First-principles data

NaBa4Sb3O12 (Im-3m) was studied in HSEsol, where its computed band gap Eg equals 3.85 eV. Within optB88-vdW, downeyite (selenium dioxide) is found to have a computed band gap Eg of 3.27 eV. cadmium germanium phosphide chalcopyrite (at the r2SCAN geometry) was studied in QSGW with the vertex, where its computed band gap Eg equals 1.68 eV. In the lab, CdGeP2 (I-42d) shows a band gap of 1.8 eV (77 K, direct, E parallel c, photoluminescence). Within B3LYP, cubic GaV4Se8 is found to have a computed band gap Eg of 1.17 eV. As measured, it has a band gap of 0.17 eV (cubic lacunar spinel, single crystal, 300 K, infrared reflectivity). CdCl2-type cobalt chloride was studied in HSE06+D3 (remark: D3 may have made this false), where its computed band gap Eg equals 4.19 eV. Measurements on CoCl2 (R-3m) find an optical gap of 3.35 eV (single crystal, charge-transfer absorption edge). CaPtO3 (Cmcm) was studied in r2SCAN+D3, where its computed band gap Eg equals 1.69 eV. Within B3LYP, Cs4Ge(P2Se6)2 (Pca21) (on the r2SCAN+rVV10 structure) (remark: it relaxed far from the starting structure) is found to have a computed band gap Eg of 2.42 eV. In experiments on Cs4Ge(P2Se6)2 (orthorhombic), the band gap is 2.0 eV. defect chalcopyrite cadmium thiogallate (I-4) was studied in rVV10, where its computed band gap Eg equals 1.87 eV. In the lab, CdGa2S4 (I-4) shows a band gap of 3.44 eV (single crystal, photoelectric measurements). Within SCAN, Ruddlesden-Popper Ba3Zr2S7 (P42/mnm) is found to have a computed band gap Eg of 1.13 eV. As measured, Ba3Zr2S7 (P42/mnm) has a band gap of 1.28 eV (single crystal, 295 K, photoluminescence peak). PbCuAsS3 (Pmn21) was studied in vdW-DF2, where its computed band gap Eg equals 0.66 eV. Experiment gives it a band gap of 1.33 eV (295 K). orthorhombic perovskite samarium orthoferrite was studied in HSEsol (remark: 4f levels left out), where its computed band gap Eg equals 3.51 eV. As measured, it has an optical gap of 2.06 eV. wulfenite (lead molybdate) (at the r2SCAN geometry) was studied in LAK, where its computed band gap Eg equals 3.10 eV. yellow-phase CsSnI3 (Pnma) (on the r2SCAN+rVV10 structure) was studied in DD-RSH-CAM with spin-orbit coupling, where its computed band gap Eg equals 3.12 eV. SrMg3SiN4 (I41/a) was studied in r2SCANh, where its computed band gap Eg equals 3.87 eV. Experiment gives it an optical gap of 3.9 eV (tetragonal, UCr4C4-type). α-germanium selenide (Pnma) was studied in DFT-LDA, where its computed band gap Eg equals 0.30 eV. Measurements on it find a band gap of 1.08 eV (indirect). TlAgTe2 (I-4m2) was studied in vdW-DF3-opt2, where its computed band gap Eg equals 0.00 eV. Measurements on TlAgTe2 (phase not stated) find a band gap of 0.6 eV. double perovskite Ba2CoWO6 was studied in B3LYP, where its computed band gap Eg equals 3.21 eV. In the lab, it shows an optical gap of 2.6 eV (single crystal, surface photovoltage at room temperature). Within HSE06+D3, bismuth tellurochloride (P63mc) is found to have a computed band gap Eg of 1.71 eV. In experiments on it, the band gap is 0.7 eV (polar hexagonal layered, optical spectroscopy). strontium hydroxide (Pnma) was studied in HSE06 hybrid DFT, where its computed band gap Eg equals 5.83 eV. Within HSE06 hybrid DFT, CeVO4 (I41/amd) is found to have a computed band gap Eg of 2.17 eV. When it is measured, the band gap is 1.8 eV (powder, diffuse reflectance). wurtzite CdSe (P63mc) (on the r2SCAN+rVV10 structure) was studied in QSGW with the vertex, where its computed band gap Eg equals 2.05 eV. Experiment gives it a band gap of 1.7 eV (bulk). nickel orthotellurate (R3) was studied in HSE06 hybrid DFT, where its computed band gap Eg equals 3.53 eV. When Ni3TeO6 (R3) is measured, the band gap is 2.6 eV (single crystal, optical transmittance). Within HSE06 with spin-orbit coupling, Pb2V2O5(SeO3)2 (P-1) (at the r2SCAN geometry) is found to have a computed band gap Eg of 3.63 eV. Experimentally, Pb2V2O5(SeO3)2 (triclinic) has a band gap of 2.39 eV. Within HSE06 hybrid DFT, Li2WO3(TeO3) (P21/c) is found to have a computed band gap Eg of 4.94 eV.